Experimentally, CdS (F-43m) has a highest zone-centre phonon of 246 cm⁻¹ (film, 4.1 nm, 100 K, in situ resonant Raman). B3LYP gives hexagonal CdS (remark: without LO-TO splitting) a highest phonon wavenumber at q = 0 (without LO–TO splitting) of 285 cm-1.

Experimentally, BaB6 (Pm-3m) has a = 4.28 Å (CaB6 type, X-ray diffraction). DFT-r2SCAN predicts that BaB6 [Pm-3m] has a unit-cell parameter a of 4.276 Å.

When Cs4PbBr6 (R-3c) is measured, the optical gap is 3.6 eV (powder, 295 K, diffuse reflectance). HSE06 with spin-orbit coupling predicts that rhombohedral Cs4PbBr6 (on the r2SCAN+rVV10 structure) has a calculated band gap of 3.95 eV.

r2SCAN0 gives CsHoZnTe3 [Cmcm] a formation energy per atom of -1.43 eV per atom.

DFT-HSE06 gives otavite (CdCO3) [R-3c] a calculated smallest valence-to-conduction band separation at the same k-point of 5.60 eV.

Experimentally, Nd4InSbS9 (P43212) has a = 10.072, c = 27.829 Å (293 K, diffraction). DFT-HSE06 gives Nd4InSbS9 [P43212] a unit-cell parameter a of 10.204 Å and a c of 27.937 Å.

In the lab, Pt (Fm-3m) shows a C44 of 76.5 GPa (fcc). DFT (LDA) gives Pt [Fm-3m] a second-order elastic constant C33 of 380 GPa, a second-order elastic constant C44 of 76.7 GPa and a second-order elastic constant C66 of 76.7 GPa.

In experiments on Tl3TaS4 (I-43m), the optical gap is 2.6 eV (optical transmittance edge). G0W0@PBE predicts that Tl3TaS4 [I-43m] (on the r2SCAN+rVV10 structure) has a calculated smallest valence-to-conduction band separation at the same k-point of 3.48 eV.

When CuSiO3·H2O (R-3) is measured, the band gap is 3.8 eV (rhombohedral dioptase, hexahydrate, powder, 300 K, UV-VIS reflectance). r2SCANh predicts that CuSiO3·H2O [R-3] has a calculated band gap of 3.43 eV.

As measured, CeS (Fm-3m) has a bulk modulus of 82 GPa. vdW-DF-cx gives CeS [Fm-3m] a bulk modulus B0 of 98 GPa.

r2SCAN0 predicts that CeNiC2 [Amm2] has a cell volume per atom of 13.4 A^3/atom.

In the lab, K4Ge(P2S6)2 (C2/c) shows a volume of 25.91 Å³/atom (293 K, diffraction). r2SCAN+D3 predicts that K4Ge(P2S6)2 [C2/c] has a cell volume per atom of 25.3 A^3/atom.

MS2 predicts that alpha-SnSe [Pnma] has a second-order elastic constant C33 of 40.4 GPa, a second-order elastic constant C44 of 41.6 GPa and a second-order elastic constant C66 of 19.2 GPa.

In experiments on CaSe (Fm-3m), the highest zone-centre phonon is 168 cm⁻¹ (single crystal, infrared reflection). LAK predicts that rocksalt CaSe [Fm-3m] (remark: without LO-TO splitting) has a highest phonon wavenumber at q = 0 (without LO–TO splitting) of 176 cm-1.

rVV10 gives ZnSO4·7H2O [P212121] a bulk modulus B0 of 30 GPa.

When HoN (Fm-3m) is measured, the smallest direct gap is 1.48 eV (film, optical spectroscopy). rVV10 gives HoN [Fm-3m] (remark: 4f levels left out) a calculated band gap of 0.13 eV.

LAK predicts that rock-salt NbC [Fm-3m] (remark: the same as its TO mode, since it is a metal in this method) has a Γ-point LO phonon wavenumber of 502 cm-1.

Measurements on BeH2 (phase not stated) find a formation enthalpy of -4.6 kcal/mol (298.15 K). PET-OMATPES (a learned potential that was trained on r2SCAN), at its own relaxed structure and not DFT's gives alpha-BeH2 [Ibam] a formation energy per atom of -0.10 eV per atom.

When YFe2 (Fd-3m) is measured, the ordered moment is 1.77 μB (cubic, for Fe, from net magnetization and neutron Y moment). PBE0 gives cubic Laves phase YFe2 a site-resolved spin magnetic moment of Y of 0.74 μB and a site-resolved spin magnetic moment of Fe of 2.99 μB.

When ZnMn2O4 (I41/amd) is measured, the band gap is 1.7 eV (spinel, p-type). AM05 gives ZnMn2O4 [I41/amd] a calculated smallest valence-to-conduction band separation at the same k-point of 0.87 eV.

In the lab, Ba2YCu4O8 (Cmmm) shows a bulk modulus of 118 GPa (powder, neutron diffraction). PBE, Reuss's bound, as under hydrostatic pressure gives Ba2YCu4O8 (Y124) a bulk modulus B0 of 95 GPa.

Experiment gives RbOs2O6 (Fd-3m) a volume of 14.37 Å³/atom (300 K, diffraction). optB88-vdW predicts that RbOs2O6 [Fd-3m] has a cell volume per atom of 14.7 A^3/atom.

As measured, NiTiO3 (R-3) has a saturation moment per atom of 0.446 μB (in a saturating field, 1.5 K, pulsed-field magnetisation). optB88-vdW gives ilmenite NiTiO3 (remark: in its own antiferromagnetic order) a total magnetic moment per atom of 0.00 μB/atom.

Measurements on CdSiP2 (I-42d) find a formation enthalpy of -108.8 kJ/mol. DFT-r2SCAN predicts that CdSiP2 chalcopyrite has a formation energy per atom of -0.29 eV per atom.